HSE06@PBE predicts that cubic HfO2 [Fm-3m] has a calculated bandgap of 5.6 eV. Experimentally, HfO2 (phase not stated) has a band gap of 5.68 eV.
HSE06 predicts that orthorhombic PbTiO4 [Cmmm, #65] (at the lattice parameters of PbGeO4) has a calculated bandgap of 2.7 eV.
PBEsol predicts that orthorhombic barium dichloride (BaCl2) [Pnma, #62] (-2.25% equibiaxial strain in (100), other strain components zero) has a calculated bandgap of 4.7 eV.
PBEsol predicts that tetragonal ordered Sn0.25Si0.75 [P-4m2, #115] ((110) biaxial strain, ε = +2%) has a calculated bandgap of 0.0 eV.
HSE06@PBE gives orthorhombic CaZn3O4 [Amm2, #38] a calculated bandgap of 2.8 eV.
PBE0 predicts that MnZnSe2 [P3m1] has a calculated bandgap of 2.4 eV.
HSE06 predicts that cubic SrMgHfTiO6 [F-43m, #216] (at the lattice parameters of BaMgHfTiO6) has a calculated bandgap of 2.8 eV.
HSE06 gives rhombohedral ordered Sn1.5Ge1.5As4 [R3, #146] (remark: doubtful: the step to a band edge, which was taken from another method's bands, may not hold here) a calculated bandgap of 0.3 eV.
HSE06@PBE gives tetragonal yttrium orthotantalate (YTaO4) [P-4m2, #115] (pressure: 6 GPa) a calculated bandgap of 4.3 eV. When YTaO4 (phase not stated) at ambient pressure is measured, the optical gap is 5.1 eV (absorbance spectrum).
vdW-DF2 predicts that pyrochlore lutetium dititanate (pressure: 2 GPa) has a calculated bandgap of 2.7 eV.
optB88-vdW predicts that cubic strontium (Sr) [Im-3m, #229] has a calculated bandgap of 0.0 eV. Measurements on Sr (phase not stated) find a band gap of 0 eV (metallic, no gap).
HSE06@PBE gives 4H-tin(IV) selenide a calculated bandgap of 0.7 eV. In experiments on SnSe2 (1T layered hexagonal (trigonal), P-3m1), the band gap is 1.21 eV (77.6 K, scanning tunneling spectroscopy).
PBE gives tetragonal titanium orthosilicate (TiSiO4) [I-4, #82] a calculated bandgap of 4.0 eV.
GW (G₀W₀@PBE) predicts that diamond cubic elemental silicon [Fd-3m, #227] has a calculated bandgap of 1.1 eV. In the lab, it shows a band gap of 1.1 eV (crystalline).
PBE predicts that tetragonal FeCo2CSn [P4/mmm, #123] ((001) biaxial strain, ε = +1.5%) has a calculated bandgap of 0.0 eV.
B3LYP gives trigonal SnTiS2Se2 [P3m1, #156] ((0001) biaxial strain, ε = -1%) (remark: doubtful: the step to a band edge, which was taken from another method's bands, may not hold here) a calculated bandgap of 1.2 eV.